DFT results

[DFT (PBEsol)] monoclinic TaNbO5 in Pm (remark: doubtful): hole mass (harmonic mean over directions) = 1.918 m_e
[DFT (PBE)] scheelite-type NaO4I in I41/a, -3% biaxial strain in the (001) plane (remark: doubtful): hole mass (harmonic mean over directions) = 5.187 m_e
[DFT-LDA] rhombohedral lead fluorosilicate in R-3, -0.5% biaxial strain in the (10-10) plane (remark: doubtful): hole mass (harmonic mean over directions) = 4.775 m_e
[PBE+D3] α-CsPbI3 in Pm-3m: hole mass (harmonic mean over directions) = 0.094 m_e
[DFT (PBEsol)] chalcopyrite CuBS2, +1.2% biaxial strain in the (001) plane: hole mass (harmonic mean over directions) = 0.603 m_e, energy relative to the unstrained cell = 2.118 meV/atom, mean in-plane stress, positive in tension = 2.092 GPa
[DFT-LDA] thortveitite-type zinc pyrovanadate: hole mass (harmonic mean over directions) = 1.806 m_e
[DFT (PBEsol)] orthorhombic yttrium tantalate in Cmmm: hole mass (harmonic mean over directions) = 2.303 m_e, shear modulus (Hill average) = 80.08 GPa, Young's modulus (Hill average) = 210.1 GPa, Poisson's ratio (Hill average) = 0.312, longitudinal speed of sound in a polycrystal = 6.453 km/s [measured: YTaO4 (P2/c): Young's modulus 182 GPa (film, nanoindentation)]
[r2SCAN meta-GGA] anatase-type tin dioxide, -4.5% biaxial strain in the (100) plane, other dimensions held (remark: doubtful): hole mass (harmonic mean over directions) = 2.456 m_e
[DFT (PBE)] Bi2BrICl4, 2D form, +0.5% biaxial strain in its plane: hole mass (harmonic mean over directions) = 2.918 m_e
[DFT (PBE)] PtTe2, sheet: hole mass (harmonic mean over directions) = 0.480 m_e, mean in-plane Young's modulus of the sheet = 60.37 N/m
[r2SCAN meta-GGA] monoclinic KLiNb2O6 in C2, +1.6% biaxial strain in the (001) plane (remark: doubtful): hole mass (harmonic mean over directions) = 1.944 m_e
[DFT-LDA] monoclinic Ga2Al2SiO8 in Cm, -0.75% biaxial strain in the (001) plane: hole mass (harmonic mean over directions) = 3.506 m_e
[DFT (PBE)] orthorhombic Sr2TiPbO6 in Amm2 (remark: doubtful): hole mass (harmonic mean over directions) = 1.485 m_e
[SCAN] tetragonal magnesium chloride in P42/mnm, +2% biaxial strain in the (001) plane, other dimensions held: hole mass (harmonic mean over directions) = 1.570 m_e, energy relative to the unstrained cell = 5.146 meV/atom, mean in-plane stress, positive in tension = 1.858 GPa
[DFT-LDA] trigonal MgCdZn4O6 in P3m1 (remark: doubtful: the gap is so narrow that the bands may be inverted): hole mass (harmonic mean over directions) = 0.502 m_e
[GFN1-xTB (tight binding)] 15R-silicon carbide, +0.5% biaxial strain in the (0001) plane: hole mass (harmonic mean over directions) = 0.879 m_e, energy relative to the unstrained cell = 0.860 meV/atom, mean in-plane stress, positive in tension = 2.417 GPa [measured: unstrained SiC (4H, P63mc): hole mass 1 m_e (300 K)]
[DFT (PBE)] monoclinic Y2In3BP6 in Cm: hole mass (harmonic mean over directions) = 0.367 m_e
[DFT (PBE)] In2PAs in P-4m2, at 4 GPa (remark: doubtful: the gap is so narrow that the bands may be inverted): hole mass (harmonic mean over directions) = 0.055 m_e
[PBE+D3(BJ)] orthorhombic silicon disulfide, at 8 GPa: hole mass (harmonic mean over directions) = 0.836 m_e
[RPBE] triclinic Li2Ga2SiGe3O12 in P1 (remark: doubtful): hole mass (harmonic mean over directions) = 4.158 m_e
[DFT-LDA] monoclinic HfPtS2Se2 in P2/m: hole mass (harmonic mean over directions) = 0.484 m_e
[r2SCAN meta-GGA] rhombohedral aluminum carbide in R-3m, +1.5% biaxial strain in the (0001) plane: hole mass (harmonic mean over directions) = 0.734 m_e, energy relative to the unstrained cell = 6.738 meV/atom, mean in-plane stress, positive in tension = 6.356 GPa
[r2SCAN+D3(BJ)] orthorhombic Cd4Se2STe in Pmm2, -3% uniaxial strain along [100]: hole mass (harmonic mean over directions) = 0.498 m_e
[SCAN] tetragonal PbSrSn2O6 in P4/mmm (remark: doubtful): hole mass (harmonic mean over directions) = 1.355 m_e